Calculated properties

formula, space group, system, method, remark, result, measured
Ge2O3, R-3, -, rVV10, -, hole mass (harmonic mean over directions) 1.002 m_e; shear modulus (Hill average) 26.40 GPa; Young's modulus (Hill average) 67.17 GPa; elastic constant C11 198.3 GPa; elastic constant C12 66.14 GPa; elastic constant C13 15.51 GPa, -
InGa4P5 (indium gallium phosphide), I-4m2, -, DFT-PBEsol, -, lowest optical phonon at the zone centre (negative if imaginary) 61.96 cm⁻¹; mean electronic relative permittivity 10.86; long-wavelength refractive index (mean over directions) 3.295, -
silicon(IV) sulfide, Pna21, (001)-plane biaxial strain: +0.75%, DFT-PBEsol, without LO-TO splitting, highest zone-center phonon 560 cm⁻¹, "unstrained SiS2 (bulk chain structure of edge-sharing tetrahedra, Ibam): highest zone-centre phonon = 630 cm⁻¹ (Raman)"
Rb2Mg2SbBi, P4mm, -, DFT (r2SCAN), -, hole mass (harmonic mean over directions) 0.483 m_e, -
Rb2HfF4Cl2, C2/m, -, TM, -, volume 21 Å³ per atom, -
B4As3P, P-43m, -, GFN1-xTB (tight binding), -, electron effective mass 0.36 electron masses, -
La-Cu-Au-Ga compound La6CuAuGa4, I4/mmm, -, r2SCAN+SOC, -, volume 26 Å³ per atom, -
Ga3AsP2, Cmc21, -, DFT (r2SCAN), -, theoretical band gap 1.4 eV, -
CsH2N, Cm, (100)-plane biaxial strain: +2%, DFT (r2SCAN), -, volume 19 Å³ per atom, -
cubic perovskite FeBaO3, -, (111)-plane biaxial strain: -1.2%, r2SCAN-L, -, "density of states within about 0.2 eV of the Fermi level 0.228 states/eV per atom; spin polarisation near the Fermi level -15.65 %; largest spin moment on one atom 2.915 μB; energy relative to the unstrained cell 4.066 meV/atom; mean in-plane stress, positive in tension -4.268 GPa", -
CsRb2Ir3S6, Cm, +1% biaxial strain in the (001) plane, hybrid DFT (HSE06), -, theoretical band gap 2.3 eV, -
Cr-Al compound Cr3Al, Pm-3n, -, HSEsol, -, density of states within about 0.2 eV of the Fermi level 0.519 states/eV per atom, -
Hf3SiC, Pm-3m, -, WC, -, density of states within about 0.2 eV of the Fermi level 0.700 states/eV per atom, -
Cd5Se3Te2, R3m, uniaxial strain ε = +1.5% along [0001], DFT (r2SCAN), -, volume 32 Å³ per atom, -
SrCdF4 (strontium cadmium fluoride), I41/a, -, HISS, without LO-TO splitting, highest zone-center phonon 394 cm⁻¹, -
Sc2GaN3, Pmmm, -, PBEsol+SOC, -, theoretical smallest direct gap 0.520 eV, -
Cu3AsS4, P-43m, -, HSE12, doubtful, theoretical smallest direct gap 1.302 eV, Cu3AsS4 (Pmn21): smallest direct gap = 1.44 eV (optical and photocurrent spectra)
SrBa2SO6, Fm-3m, -, hybrid DFT (HSE06), doubtful, hole mass (harmonic mean over directions) 2.118 m_e, -
D022-GaMn3, -, uniaxial strain ε = +2% along [001], PBEsol+DMFT, -, largest lasting moment of a d shell in the paramagnet 2.968 μB; largest instantaneous moment of a d shell 3.293 μB, -
Sn2S3Te, P-3m1, +0.5% biaxial strain in the (0001) plane, rVV10, -, lowest optical phonon at the zone centre (negative if imaginary) 54.31 cm⁻¹, -
TaNbS2 (tantalum niobium sulfide), P-31m, -, hybrid DFT (HSE06), -, volume 15 Å³ per atom, -
ScInAlN3, P3m1, -, DFT (LDA), -, theoretical smallest direct gap 2.083 eV, -
K2LuGaO4 (potassium lutetium gallium oxide), P2/m, in the K2LuInO4 lattice, HSE06+BSE, -, refractive index at 589 nm with excitons 2.029, -
Y3Au2Ga, P4/mmm, -, hybrid DFT (HSE06), without LO-TO splitting, highest zone-center phonon 173 cm⁻¹, -
TiNbC (titanium niobium carbide), R3m, -, HISS+SOC, -, theoretical band gap 0.0 eV, -
BiSb3Se2Te4, Pm, -, HSE06+D3(BJ), -, energy of mixing from Sb2SeTe2 and Bi2SeTe2 in the R-3m structure 1.615 meV/atom, -
BaCdSn2Te4, P2/m, -, DFT-PBEsol, without LO-TO splitting, highest zone-center phonon 130 cm⁻¹, -
Ta-Ir-Co compound TaIrCo4, F-43m, -, DFT (LDA), doubtful: it includes the strain energy of another functional's geometry, formation energy -0.2 eV per atom, -
lutetium(III) oxide, R-3, -, DFT (r2SCAN), -, density 9.175 g/cm³; mean distance to the nearest neighbour 2.175 Å; lattice constant a 5.686 Å; lattice constant c 15.44 Å; mean distance from the Lu site to its 6 nearest neighbours 2.243 Å, Lu2O3 (Ia-3): density = 9.43 g/cm³
Hf3TiC4 (hafnium titanium carbide), P4/mmm, -, hybrid DFT (HSE06), -, density of states within about 0.2 eV of the Fermi level 0.083 states/eV per atom, -
Ca-La-Pt-Cu compound CaLaPtCu, Amm2, -, SevenNet-0 (machine-learned potential), without LO-TO splitting, highest zone-center phonon 149 cm⁻¹, -
Cd2Hg2Se3Te, Pm, -, DFT-PBEsol, -, shear modulus (Hill average) 13.51 GPa; Young's modulus (Hill average) 37.08 GPa; Poisson's ratio (Hill average) 0.372; longitudinal speed of sound in a polycrystal 3.104 km/s; transverse speed of sound in a polycrystal 1.402 km/s; elastic Debye temperature 151.6 K, -